Computed values

compound; space group; system; functional; thermodynamic driving force for aqueous decomposition at pH 1 and a potential of 0.6 V [eV atom⁻¹]; fraction of non-O, non-H atoms dissolved or released as gas at pH 1 and 0.6 V [%]; volume ratio of oxygen-containing solid products to the parent phase at pH 1 and 0.6 V
tetragonal LuScTi4Ni8Pd10; #123; pH: 1; a Pourbaix diagram (r2SCAN, with tabulated energies of ions and oxides); 1.91; 58; 0.0